Simulation summary

B1 ScN, uniaxially strained by +4.5% along [111], zero transverse strain by SOGGA -> lowest zone-center optical phonon frequency (negative if imaginary) 262.6 cm-1
Ag2 Cd1 S2 Se2 Ti1 (space group Fmm2) by r2SCAN meta-GGA -> lowest zone-center optical phonon frequency (negative if imaginary) 34.68 cm-1
Cu4 In1 Sc1 (space group F-43m) by PET-OMAD-S (machine-learned potential) -> volume per atom 14 Å3/atom
Co1 Ge2 Hf2 Pt1 (space group P3m1) by DFT (PBEsol) -> volume per atom 16 Å3/atom
Ga2 Ni1 S4 (space group C2/m) by optB88-vdW+U -> largest atomic spin magnetic moment 1.586 μB
InVO4-III by r2SCAN meta-GGA -> volume per atom 14 Å3/atom; vs expt.: volume 13.53 Å³/atom (diffraction)
Ba1 F1 Na1 Te1 (space group P4/nmm) by r2SCAN+D3(BJ)-ATM -> calculated VBM–CBM gap 3.2 eV
C1 Cd1 N2 (space group C2/m) by DFT (PBEsol) -> orientation-averaged phonon thermal conductivity at 300 K 6.871 W m-1 K-1, average lattice thermal conductivity of the isotopically pure crystal at 300 K 6.924 W m-1 K-1
Ag2 Li1 Pd1 Zr8 (space group I4/mmm), [100]–[001] shear strain: +1.5% by OFR2 -> DOS near EF (about ±0.4 eV) 0.744 states/eV per atom
Co3 Ni1 Si4 (space group R3) by DFT (PBEsol) -> E_form -0.7 eV atom⁻¹
Br1 Cl4 I1 Rb2 Se1 (space group I4mm) by SCAN+rVV10 -> volume per atom 30 Å3/atom
Ru2Rh (space group P-6m2) by PET-OMat-S (machine-learned potential) -> E_form 0.0 eV atom⁻¹
Ir2 Nb3 V3 (space group R32) by WC -> calculated VBM–CBM gap 0.0 eV
Ca1 Ge1 Mg1 (space group Pnma), using the CaMgSi cell parameters by HSE06 hybrid DFT -> calculated minimum vertical band gap 0.376 eV
C2 N1 Ti6 Zr3 (space group C2/m) by r2SCAN meta-GGA -> average distance between N and its 4 nearest neighbours 2.062 Å, average distance between C and its 4 nearest neighbours 2.085 Å
Cu6 Mo1 Ti2 (space group P6/mmm) by r2SCAN meta-GGA -> E_form 0.0 eV atom⁻¹
Ge1 O8 Ti3 (space group Pmmm) by vdW-DF-cx -> E_form -3.0 eV atom⁻¹
Ba2 Ge1 Hg1 (space group Fm-3m), using the Sr2HgGe cell parameters by SCAN -> DOS near EF (about ±0.2 eV) 0.098 states/eV per atom
As1 In2 O8 V1 (space group Amm2) by DFT (PBEsol) -> ε(0) 9
Ge1 Ir1 W1 (space group F-43m) by DFT (PBEsol) -> electron-phonon resistivity at 300 K 35 μΩ·cm
TiCr3 (space group Immm) by OFR2 -> E_form 0.1 eV atom⁻¹
Ba2 Pb1 Se3 Sr1 Te1 (space group Pm) by optB88-vdW -> bulk elastic modulus 39 GPa
Mg3 Nb1 O8 Sb1 (space group R3m) by r2SCAN+D3(BJ) -> ε(0) 9
Ag2 Ca1 Cl6 Sr1 (space group R3) by HSE06 hybrid DFT -> calculated minimum vertical band gap 4.090 eV
As1 Au1 Li2 (space group P63/mmc) by PET-OMat-S (machine-learned potential) -> volume per atom 17 Å3/atom
As6 Ca3 W2 (space group I4/mmm) by r2SCAN meta-GGA -> lowest zone-center optical phonon frequency (negative if imaginary) -136.7 cm-1
Al1 Cu1 Pt2 (space group P4/mmm) by optB86b-vdW -> DOS near EF (about ±0.2 eV) 0.193 states/eV per atom, average band velocity magnitude at EF 5.991 10⁵ m/s
Na2InGaH4 (space group Amm2), +0.8% uniaxial strain along [001] by r2SCAN meta-GGA -> volume per atom 16 Å3/atom
In1 Pt5 Si1 (space group P4/mmm) by DFT (PBEsol) -> DOS near EF (about ±0.2 eV) 0.455 states/eV per atom
Hg3ZnTe4 (space group Pm), -3.6% uniaxial strain along [100], other dimensions held by DFT-LDA -> calculated VBM–CBM gap 0.0 eV
SO2 (space group Aea2) by r2SCAN+D3(BJ) (remark: doubtful) -> volume per atom 17 Å3/atom; vs expt.: volume 18.45 Å³/atom (143 K, diffraction)
Al3 As1 B1 P3 (space group Pmm2), biaxially strained by -0.75% in the (001) plane by optB86b-vdW -> strain energy per atom 1.017 meV atom⁻¹, average in-plane stress (tensile positive) -1.152 GPa